{"formula": "O14 Tl3 V5", "sg": "No. 157", "xc": "r²SCAN+U+rVV10", "density [g/cm³]": 5.61, "energy above competing phases [meV/atom]": -9}
{"formula": "Fe2 La4 Mg1 O12", "sg": "No. 148", "xc": "r²SCAN+U", "formation energy [eV/atom]": -2.8}
{"formula": "Li4MgSb2", "sg": "R-3m", "xc": "HSE06", "magnetic moment [μB/atom]": 0.0}
{"formula": "minium (Pb3O4)", "xc": "r²SCAN+rVV10", "calculated band gap [eV]": 1.5, "experimental value": "band gap 2.25 eV (red lead)"}
{"formula": "Br19 Cs18", "sg": "No. 10", "xc": "r²SCAN+rVV10", "volume [Å³/atom]": 41}
{"formula": "O12 V5", "sg": "No. 5", "xc": "r²SCAN+U", "density [g/cm³]": 3.84, "energy above competing phases [meV/atom]": 47}
{"formula": "ZrAl2", "sg": "Cmmm", "xc": "a learned potential, on a structure that the potential relaxed and DFT didn't", "volume by a learned potential, on a structure that it relaxed and DFT didn't [Å³ per atom]": 17.81, "formation energy by a learned potential, on a structure that it relaxed and DFT didn't [eV per atom]": -0.541, "energy above rivals by a learned potential, on a structure that it relaxed and DFT didn't [meV per atom]": 24, "experimental value": "ZrAl2 (P63/mmc): formation enthalpy -169 kJ/mol (give or take 0.023, at 298 K, by solution calorimetry)"}
{"formula": "InMo3O6", "sg": "P-62m", "xc": "r2SCAN", "bulk modulus [GPa]": 65}